First-principles data

- TiHf2NbO8 in P2: GGA-PBE (remark: doubtful: the average over energy may be far from the value at the Fermi level itself, and can even change the other way) density of states within about 0.4 eV of the Fermi level 0.318 states/eV per atom, spin polarisation near the Fermi level 60.07 %
- SnSi2 (tin silicide) in C2/m, with the lattice vectors of GeSi2: GGA-PBEsol density of states within about 0.4 eV of the Fermi level 0.140 states/eV per atom
- TlNiO3 in R3c: WC density of states within about 0.4 eV of the Fermi level 0.391 states/eV per atom, spin polarisation near the Fermi level -4.83 %, largest spin moment on one atom 0.364 μB
- SbB7N8 in Amm2: vdW-DF2 (remark: doubtful) density of states within about 0.4 eV of the Fermi level 0.144 states/eV per atom
- Hf2Pt3Se10 in P-3m1: r2SCAN meta-GGA density of states within about 0.4 eV of the Fermi level 0.130 states/eV per atom
- Ca2RuO4 (calcium ruthenium oxide) in Cmce, under biaxial strain of +2% in the (001) plane: GGA-PBEsol density of states within about 0.4 eV of the Fermi level 0.409 states/eV per atom, spin polarisation near the Fermi level -10.54 %, largest spin moment on one atom 0.807 μB; vs experiment: unstrained Ca2RuO4 (S-Pbca (insulating)): ordered moment 1.3 μB (for Ru, neutron powder diffraction)
- Ga5AlN5P in P3m1, under biaxial strain of +4.5% in the (0001) plane: r2SCAN meta-GGA density of states within about 0.4 eV of the Fermi level 0.033 states/eV per atom
- CrTiCAs in R3m: revPBE density of states within about 0.4 eV of the Fermi level 0.764 states/eV per atom